We ran r2SCAN on orthorhombic BaGa3Pd5 (space group Cmcm) and found that its occupation n_4p per Ga atom is 2.1 and its DOS-weighted average of E − EF over occupied Ga 4p states is -3.04 eV. When IBrCl5 (space group C2) is calculated with r²SCAN+rVV10, the formation energy is -0.21 eV/atom. We ran r2SCAN on Ba2Zn2B6O13 (space group P-1) and found that its elastic tensor component C45 is 0.2 GPa, its elastic tensor component C46 is 4.1 GPa and its elastic tensor component C56 is -0.4 GPa. We ran r2SCAN on tetragonal Si10TaW4 (space group I4/mmm) and found that its average Ta Bader charge is 0.91 e, its average W Bader charge is 0.12 e and its average Si Bader charge is -0.14 e. We ran HSE06 on cubic Br8GeLi6 (space group Fm-3m) and found that its calculated VBM–CBM gap is 3.93 eV. We ran r2SCAN on orthorhombic Au2In4Sc5 (space group Pbam) and found that its (ρλ)_max (worst transport axis) is 61.9 ×10⁻¹⁶ Ω m². We ran r2SCAN on tetragonal GeNb5Sn2 (space group I4/mcm) and found that its mean atomic volume is 18.3 A^3/atom. We ran r²SCAN+U on Fe(H2PO4)3 (space group R-3c) and found that its hole eff. mass (ab plane) is 2.7 m_e and its hole eff. mass (c direction) is 2.7 m_e. We ran r2SCAN on tetragonal FNa5O16Si4Tm4 (space group I-4) and found that its me* (∥ ab) is 0.49 m_e and its effective mass of electrons along the crystallographic c axis is 0.52 m_e. When hexagonal Nb3S6Sc (space group P6322) is calculated with r2SCAN, the modulus of rigidity (G) is 64.1 GPa, the Young's modulus E is 157 GPa, the Poisson's ratio σ is 0.22, the volumetric mass density is 4.52 g/cm^3, the bulk modulus −V(∂P/∂V) is 92.7 GPa and the elastic anisotropy index Aᵁ is 0.10. When monoclinic CuF6MgNa2 (space group P21/c) is calculated with HSE06, the maximum absolute local magnetic moment on Cu (atomic-sphere integration) is 0.84 μ_B. When monoclinic S2Se2V3 (space group C2/m) is calculated with r2SCAN, the largest local spin moment inside an integration sphere is 1.85 μ_B. We ran r2SCAN on monoclinic Au2Ba3In4 (space group C2/m) and found that its occupation n_5p per In atom is 2.5 and its DOS-weighted average of E − EF over occupied In 5p states is -1.72 eV. When NbNiAl (space group Imma) is calculated with r2SCAN, the d ln M/d ln V is 1.44 and the bulk modulus −V(∂P/∂V) is 187 GPa. We ran r²SCAN+U+rVV10 shifted to the HSE06 gap on KLiFeBr5 (space group C2/c) and found that its calculated blueshift of the absorption onset from the bandgap is 0.03 eV, its E_onset (direct absorption, α = 10/μm) is 2.65 eV, its direct-transition absorption coefficient α(589 nm) is 0.00 per μm and its theoretical maximum power conversion efficiency of a 0.5 μm thick solar cell from direct absorption is 12.2 %. When orthorhombic Ge4MoTi (space group Cmmm) is calculated with r2SCAN, the (ρλ)_max (worst transport axis) is 16.4 ×10⁻¹⁶ Ω m². When Na3AgF6 (space group P21/c) is calculated with r2SCAN, the avg. spin mag. moment per Ag (own + induced) is 2 μ_B. When Sc2Ni3Rh (space group R-3m) is calculated with r2SCAN, the (ρλ)_max (worst transport axis) is 10.8 ×10⁻¹⁶ Ω m². We ran r²SCAN+rVV10 on monoclinic Br4Cs2F2Np (space group C2/m) and found that its density-of-states mass of conduction electrons is 10 m_e, its NC (300 K) is 8e+20 cm⁻³, its energy offset of the next same-spin conduction band is 0.00 eV, its E_CBM(opposite spin) − E_CBM is 0.45 eV, its hole effective mass mh* is 16 m_e and its valence band DOS mass is 7.4 m_e. When Ti6PdC4 (space group Cmcm) is calculated with r2SCAN, the average interband ε₂ between 800 and 2500 nm is 38. We ran r²SCAN+rVV10 on Cs4US5 (space group I4) and found that its density-of-states mass of conduction electrons is 30 m_e, its NC (300 K) is 4.1e+21 cm⁻³, its energy of the next conduction band above the lowest one is 0.14 eV, its hole effective mass mh* is 8.7 m_e, its valence band DOS mass is 7.0 m_e and its effective valence band density of states (300 K) is 4.7e+20 cm⁻³. We ran HSE06 on orthorhombic CaMgP2Ra (space group Cmc21) and found that its calculated VBM–CBM gap is 1.39 eV. We ran r²SCAN with spin–orbit coupling on monoclinic LaSe4Tl5 (space group C2/m) and found that its energy separation of the spin-split valence bands is 0.00 meV, its valence-band spin-splitting coefficient α is 0.00 eV Å, its spin-orbit-induced spin splitting in the conduction band is 0.00 meV and its coefficient α of the linear-in-k spin splitting in the conduction band is 0.00 eV Å. When triclinic C4H8AgFN8 (space group P-1) is calculated with r²SCAN+rVV10, the conduction-band effective mass at 3° from [101] is 0.80 m_e, the me* at 19° from the (010) plane normal is 2.6 m_e and the conduction-band effective mass at 24° from [1−1−1] is 13 m_e. We ran r2SCAN on monoclinic GaNiPt (space group C2/m) and found that its modulus of rigidity (G) is 66.6 GPa, its Young's modulus E is 180 GPa, its Poisson's ratio σ is 0.35, its volumetric mass density is 13.5 g/cm^3, its bulk modulus −V(∂P/∂V) is 203 GPa and its elastic anisotropy index Aᵁ is 0.66. We ran r²SCAN+U on tetragonal AcCrO4Sr (space group I4mm) and found that its CBM effective mass is 0.59 m_e. We ran r2SCAN on tetragonal AuHf3Pd12 (space group P4/mmm) and found that its calculated band gap including spin-orbit coupling is 0.00 eV. We ran r²SCAN+rVV10 on orthorhombic BaBi2Rh (space group Cmcm) and found that its DOS at EF with SOC is 0.51 per eV per atom. When triclinic FPtSe2 (space group P-1) is calculated with r2SCAN, the non-SOC r2SCAN band gap is 0.36 eV. We ran r2SCAN on monoclinic OsSbTe (space group P21/c) and found that its splitting of the top two valence bands is 0.14 eV. When monoclinic HgIn2Te2 (space group P21/m) is calculated with r²SCAN+rVV10, the color coordinate L* is 76, the CIELAB red-green coordinate a* is -4, the CIE b* is -3 and the chroma C* is 5. When double perovskite strontium copper tungstate is calculated with r2SCAN, the ratio of bulk to shear moduli (K/G) is 2.38, the longitudinal speed of sound is 5.64 km/s, the transverse wave speed cT is 2.93 km/s, the mean sound speed is 3.28 km/s, the Debye temperature TD is 422 K and the minimum lattice thermal conductivity κ_min is 1.2 W m⁻¹ K⁻¹. When Sr2CuWO6 (I4/m) is measured, the Debye temperature is 361 K (polycrystal, calorimetric, T^3 term of the heat capacity below 10 K).